At the PBEsol level, the (100) orthorhombic FeCoPt surface in Imm2, no. 44 (film thickness 5.3 Å) shows an average nearest-neighbor distance of 2.440 Å, a separation of the film's two opposite outermost atomic planes of 3.813 Å and a shortest interatomic distance d_min of 2.398 Å.
Measurements on bulk GeS0.5Se0.5 (alloy, Pnma) find a smallest direct gap of 1.38 eV (polarised absorption and photoreflectance). According to HSEsol, the (010) monoclinic ordered GeS₀.₅Se₀.₅ surface in Cm, no. 8 (film thickness 3.8 Å) has a theoretical E_g^dir of 2.074 eV.
According to r²SCAN, cubic ordered Al₀.₂₅In₀.₇₅N in P4̄3m, no. 215 has a shear sound speed (polycrystalline) of 3.305 km/s and a θ_D from the mean sound velocity of 455.2 K.
According to HSEsol, the (111) diamond cubic Si surface in Fd3̄m, no. 227 (d_slab = 18.8 Å, hydrogen termination) has an ionization energy of 5.12 eV.
According to PBE, the point defect C(N) in orthorhombic NaNO₂ in Imm2, no. 44 (doped with 25% carbon) has a net spin magnetization integrated over the cell of 1 μ_B and a highest spin magnetic moment among all atomic sites of 0.261 μ_B.
According to r²SCAN, the point defect O(N) (site 1 of 5) in orthorhombic YSc₂In₂N₅ in Imm2, no. 44 (1 out of 15) has an a-axis lattice constant of 3.280 Å, a b of 4.693 Å, a unit cell dimension c of 16.34 Å, an average distance from the dopant site to its 6 nearest neighbors of 2.357 Å and a ΔV_atom/V_atom of 0.101 %.
At the PBEsol level, monoclinic In₃AlGa₂N₆ in Cm, no. 8 shows a hole effective mass m_h* harmonically averaged over directions of 0.265 m₀ and a mixing energy relative to InGaN₂ and InAlN₂ in the Cm structure of 5.203 meV per atom.
According to r²SCAN, the (112̄0) α-GeTe surface (film thickness 16.9 Å) has an ionization energy of 4.89 eV.
According to r²SCAN, the (0001) hcp Ru surface (film thickness 6.4 Å) (remark: doubtful: it includes the strain energy of another functional's geometry) has a surface energy of 2.68 J/m^2.
According to PBEsol, the (100) surface of Rb2S3 in Cmc21 (3.7 Å film) has a conduction band minimum below the vacuum level of 2.84 eV.
According to PBE0, ZnGeCSe in I212121 has a theoretical widest band gap in the vicinity of the Fermi level of 1.339 eV and a theoretical E_gap (HOMO-LUMO) of 1.339 eV.
According to PBE, trigonal In₅AlN₆ in P3m1, no. 156 has a theoretical E_gap (HOMO-LUMO) of 0.072 eV.